Calculated properties

Ga₃BiS₂Te₄ [R3m] by HISS -> calculated band gap 0.00 eV
InCuSSe [I2₁2₁2₁], -2.25% uniaxial strain along [001] by vdW-DF3-opt2 -> calculated band gap 0.00 eV [measured: unstrained InCuSSe (alloy, I-42d): band gap = 1.2 eV]
ordered Mg₀.₄Zn₀.₆O [I4̄m2] by r²SCAN0 -> calculated band gap 4.17 eV [measured: Mg0.4Zn0.6O (alloy, wurtzite, P63mc): optical gap = 4.35 eV (film, 298 K, direct-gap plot, excitonic edge, barrier layer, optical transmittance)]
AlIrMoW [F4̄3m] by DFT-HSE06 -> calculated band gap 0.00 eV
In₂PtPd [Fm3̄m] by DFT-HSE06 -> calculated band gap 0.00 eV
Al₅Ir₄Ta [P4/mmm] by DFT-HSE06 -> calculated band gap 0.00 eV
VTi₂ZrGe₂ [P4mm] by rSCAN -> calculated band gap 0.00 eV
SbCu [P6₃/mmc] by M06-SX -> calculated band gap 0.00 eV
TiHf₂Se₆ [C2/m] by HSE06+D3(BJ) -> calculated band gap 0.68 eV
Li₂GeSe₂Te [Imm2], +1.5% biaxial strain in the (001) plane by DFT-HSE06 -> calculated band gap 1.77 eV
K4H2SeSI2 [Pm] by DD-RSH-CAM -> calculated band gap 6.00 eV
BaZrN2 [I-42d] by SCAN -> calculated band gap 2.65 eV [measured: BaZrN2 (P4/nmm): band gap = 1.97 eV (polycrystal, optical absorption edge)]
Ga3AlPSb3 [Cm], +1% biaxial strain in the (010) plane by B1WC -> calculated band gap 0.71 eV
Hg2Zn4S5Se [R3m], +2% biaxial strain in the (0001) plane, other dimensions held by DFT (LDA) -> calculated band gap 0.41 eV
GaZrSi [P6̄m2] by DFT-HSE06 -> calculated band gap 0.00 eV
Sb₂Se₂Te [R3m], -3% uniaxial strain along [0001] by DFT (LDA) -> calculated band gap 0.00 eV